Computed values

| Crystal | Space group | Case | Functional | Remark | Result | expt. |
|---|---|---|---|---|---|---|
| tetragonal PbTiO3 | P4mm | +1% uniaxial strain along [100] | DFT-PBEsol | doubtful | Tr(κ$_{L}$)/3 at 300 K 4.324 W m-1 K-1; lattice thermal conductivity κ$_{⊥}$ (normal to c) at 300 K 5.112 W m-1 K-1; lattice thermal conductivity κ$_{L}$ along c at 300 K 2.750 W m-1 K-1; κ$_{l}$,avg (300 K, no isotope scattering) 4.333 W m-1 K-1 | unstrained PbTiO3 (P4mm): thermal conductivity 2 W/(m K) (single crystal) |
| MgHfN2 | R-3m | - | PET-OMAD-S+D3(BJ) (machine-learned potential) | - | Tr(κ$_{L}$)/3 at 300 K 20.57 W m-1 K-1; lattice thermal conductivity κ$_{⊥}$ (normal to c) at 300 K 23.90 W m-1 K-1; lattice thermal conductivity κ$_{L}$ along c at 300 K 13.92 W m-1 K-1; κ$_{l}$,avg (300 K, no isotope scattering) 21.02 W m-1 K-1 | - |
| GeO$_{2}$ | Pnma, #62 | - | DFT-r2SCAN | doubtful: two programs disagree under PBEsol | Tr(κ$_{L}$)/3 at 300 K 13.91 W m-1 K-1; κ$_{l}$,avg (300 K, no isotope scattering) 14.15 W m-1 K-1 | GeO2 (P42/mnm): thermal conductivity 52.9 W/(m K) (film, 1100 nm, along c, 300 K, time-domain thermoreflectance) |
| ScCu$_{2}$GaO$_{4}$ | P$\bar{3}$m1, #164 | +0.75% biaxial strain parallel to (0001) | PET-OMat-S (machine-learned potential) | - | Tr(κ$_{L}$)/3 at 300 K 11.18 W m-1 K-1; lattice thermal conductivity κ$_{⊥}$ (normal to c) at 300 K 8.924 W m-1 K-1; lattice thermal conductivity κ$_{L}$ along c at 300 K 15.69 W m-1 K-1; κ$_{l}$,avg (300 K, no isotope scattering) 11.35 W m-1 K-1 | - |
| TiSi$_{2}$C$_{3}$ | P3m1, #156 | -0.5% biaxial strain parallel to (10$\bar{1}$0) | PET-OMAD-S+D3(BJ) (machine-learned potential) | - | Tr(κ$_{L}$)/3 at 300 K 118.7 W m-1 K-1; lattice thermal conductivity κ$_{⊥}$ (normal to c) at 300 K 150.9 W m-1 K-1; lattice thermal conductivity κ$_{L}$ along c at 300 K 54.21 W m-1 K-1; κ$_{l}$,avg (300 K, no isotope scattering) 133.7 W m-1 K-1 | - |
| TlBiS2 | R-3m | at 1 GPa | PET-OMat-S (machine-learned potential) | doubtful | Tr(κ$_{L}$)/3 at 300 K 1.141 W m-1 K-1; lattice thermal conductivity κ$_{⊥}$ (normal to c) at 300 K 1.246 W m-1 K-1; lattice thermal conductivity κ$_{L}$ along c at 300 K 0.932 W m-1 K-1; κ$_{l}$,avg (300 K, no isotope scattering) 1.142 W m-1 K-1 | TlBiS2 (R-3m) at ambient pressure: thermal conductivity 0.875 W/(m K) (300 K) |
| GaAlN2 | P3m1 | - | PET-OMat-S (machine-learned potential) | - | Tr(κ$_{L}$)/3 at 300 K 160.0 W m-1 K-1; lattice thermal conductivity κ$_{⊥}$ (normal to c) at 300 K 177.7 W m-1 K-1; lattice thermal conductivity κ$_{L}$ along c at 300 K 124.7 W m-1 K-1; κ$_{l}$,avg (300 K, no isotope scattering) 170.7 W m-1 K-1 | - |
| HgZnTe2 | R3m | - | PET-OMAD-S (machine-learned potential) | - | Tr(κ$_{L}$)/3 at 300 K 1.200 W m-1 K-1; lattice thermal conductivity κ$_{⊥}$ (normal to c) at 300 K 1.331 W m-1 K-1; lattice thermal conductivity κ$_{L}$ along c at 300 K 0.937 W m-1 K-1; κ$_{l}$,avg (300 K, no isotope scattering) 1.207 W m-1 K-1 | - |
| SrCaB$_{4}$C$_{4}$ | I422, #97 | - | DFT-r2SCAN | - | Tr(κ$_{L}$)/3 at 300 K 21.45 W m-1 K-1; lattice thermal conductivity κ$_{⊥}$ (normal to c) at 300 K 27.58 W m-1 K-1; κ$_{l}$,avg (300 K, no isotope scattering) 23.70 W m-1 K-1 | - |
| GaAlP2 | I-42d | - | PET-OMAD-S (machine-learned potential) | - | Tr(κ$_{L}$)/3 at 300 K 38.79 W m-1 K-1; lattice thermal conductivity κ$_{⊥}$ (normal to c) at 300 K 39.71 W m-1 K-1; lattice thermal conductivity κ$_{L}$ along c at 300 K 36.95 W m-1 K-1; κ$_{l}$,avg (300 K, no isotope scattering) 39.36 W m-1 K-1 | - |
| wurtzite ZnTe | P6$_{3}$mc, #186 | -0.75% biaxial strain parallel to (10$\bar{1}$0) | PET-MAD-S 1.6 (machine-learned potential) | - | Tr(κ$_{L}$)/3 at 300 K 26.60 W m-1 K-1; lattice thermal conductivity κ$_{⊥}$ (normal to c) at 300 K 26.31 W m-1 K-1; lattice thermal conductivity κ$_{L}$ along c at 300 K 27.19 W m-1 K-1; κ$_{l}$,avg (300 K, no isotope scattering) 27.89 W m-1 K-1 | unstrained ZnTe (F-43m): thermal conductivity 18 W/(m K) (300 K), thermal conductivity 0.18 W/(cm K) (300 K, lattice part); unstrained ZnTe (cubic, F-43m): thermal conductivity 0.18 W/(cm K) (300 K) |
| famatinite (Cu$_{3}$SbS$_{4}$) | - | - | PET-OMAD-S (machine-learned potential) | - | Tr(κ$_{L}$)/3 at 300 K 6.118 W m-1 K-1; lattice thermal conductivity κ$_{⊥}$ (normal to c) at 300 K 6.240 W m-1 K-1; lattice thermal conductivity κ$_{L}$ along c at 300 K 5.875 W m-1 K-1; κ$_{l}$,avg (300 K, no isotope scattering) 6.167 W m-1 K-1 | thermal conductivity 3.96 W/(m K) (polycrystal, 300 K), thermal conductivity 3.4 W/(m K) (polycrystal, 98% dense, 300 K, laser flash) |